First-principles data

Cr3NbTi2N6 [P3m1] by HSE06 (remark: doubtful) -> magnetic moment per atom 0.59 μ_B/atom
Ni2ZnLu2 [Immm, No. 71] by r²SCAN -> bulk modulus B 105 GPa
In2Zr [I41/amd, No. 141] by PBEsol -> heat of formation -0.36 eV/atom [observed: formation enthalpy = -0.3959 eV/atom (298 K, drop solution calorimetry in liquid aluminium)]
C20H46N2O2Zn2 [P-1, No. 2] by rVV10 (remark: doubtful: the cell isn't fully relaxed) -> CBM effective mass 1.20 m0
NiAu6V [P4/mmm, No. 123] by WC (remark: doubtful: it includes the strain energy of another functional's geometry) -> heat of formation 0.10 eV/atom
SiCl3 [R-3], +0.75% shear strain between [1-100] and [11-20] by HSE06+D3 (remark: doubtful) -> CBM effective mass 1.61 m0
ordered MoTe1.75Se0.25 [Cm, No. 8], (100) biaxial strain, ε = -3.6% by rev-vdW-DF2 -> average in-plane stress (tensile positive) -6.456 GPa
PtCoF6 [P-31c, No. 163] by r²SCAN (remark: doubtful) -> CBM effective mass 2.01 m0
PdCo3GeSi3 [R3], at 20 GPa by r²SCAN -> near-Fermi-level density of states (DOS, window half-width ≈ 0.2 eV) 0.395 states/eV per atom
Al3Pd2Y [P6/mmm, No. 191], same cell size and shape as UPd2Al3 by PET-OMat-S (machine-learned potential) -> single-crystal elastic constant C44 59.94 GPa, VRH Poisson's ratio 0.277, polycrystalline longitudinal elastic wave velocity v_l 5.677 km s⁻¹, S-wave velocity of the polycrystalline material 3.155 km s⁻¹, Debye temperature from elastic wave velocities 401.6 K
Sn3SiS4Se4 [P2/m], -0.75% biaxial strain in the (100) plane by rev-vdW-DF2 -> atomic volume 23.6 Å³/atom
IrMo5 [Amm2, No. 38] by PBEsol -> theoretical energy band gap 0.00 eV
InIr2B [Cmcm, No. 63], -1% uniaxial deformation along [010] by r²SCAN -> longest center-to-vertex distance in the In coordination polyhedron 2.936 Å, mean transverse strain ε_trans 0.303 %
HfCdF6 [P-3, No. 147] by PBEsol -> CBM effective mass 0.76 m0
orthorhombic SnCa2 by PBEsol (remark: doubtful: it relaxed to a cell whose proportions differ from the given one's by over 8%) -> atomic volume 30.0 Å³/atom
A15 Cr3Ge, -1% uniaxial deformation along [111] by AM05 -> atomic volume 11.5 Å³/atom
Cr2P2O7 [P21/c] by r²SCAN (remark: doubtful) -> directionally averaged hole effective mass (harmonic mean) 6.530 m0
Mg2HfAu2Ga2 [R-3m] by PBEsol -> near-Fermi-level density of states (DOS, window half-width ≈ 0.2 eV) 0.383 states/eV per atom
Au3Cr [Pm-3m, No. 221], parallel spins by r²SCAN -> near-Fermi-level density of states (DOS, window half-width ≈ 0.4 eV) 0.359 states/eV per atom, spin polarization near the Fermi level 7.92 %, maximum site-projected spin moment 3.926 Bohr magnetons
Ni9Hf2Mg [P4/mmm, No. 123] by r²SCAN -> magnetic moment per atom 0.09 μ_B/atom
NiPtCo4Fe4 [Amm2, No. 38], -3% uniaxial deformation along [001] by SevenNet-l3i5 (machine-learned potential) -> strain energy E_s 3.365 meV atom⁻¹, uniaxial stress (tension positive) -3.136 GPa
BiCa2NaO5 [Immm, No. 71] by TASK -> CBM effective mass 0.81 m0
Co2Al [Fd-3m, No. 227] by r²SCAN -> theoretical energy band gap 0.00 eV
GaCoCrRu [F-43m, No. 216] by MACE-MPA-0 (machine-learned potential) -> heat of formation -0.14 eV/atom